Task: estimate the r²SCAN result for carbon at the nitrogen position (CN) (6-fold site) in trigonal ZnHfN₂ (P3m1) (substitution level 1/18).
Answer: lattice constant a 3.253 Å, length of lattice vector c 5.279 Å, average bond length at the dopant site (6 nearest neighbors) 2.206 Å and relative change in volume per atom 0.377 %

Q: What does r²SCAN give for tetragonal Ti₄RhCo (P4/mmm)?
A: The lattice constant a is 3.030 Å, the length of lattice vector c is 9.686 Å, the calculated density is 6.596 g/cm³, the mean nearest-neighbor separation is 2.636 Å and the closest atom–atom distance is 2.603 Å.

Task: estimate the r²SCAN result for cubic LiCu₃TiTe₄ (P4̄3m).
Answer: lattice constant a 6.089 Å, calculated density 5.561 g/cm³, mean nearest-neighbor separation 2.615 Å and average nearest-neighbor distance around Ti (CN = 4) 2.597 Å
Experiment gives it a = 5.983 Å (single crystal, 293 K, single-crystal X-ray diffraction).

Task: estimate the r²SCAN result for Ge substituting for Al in HfRh4Zn2Al (P4/mmm) (1 in 4).
Answer: lattice constant a 4.286 Å, length of lattice vector c 6.169 Å, average bond length at the dopant site (8 nearest neighbors) 2.569 Å and relative change in volume per atom 0.115 %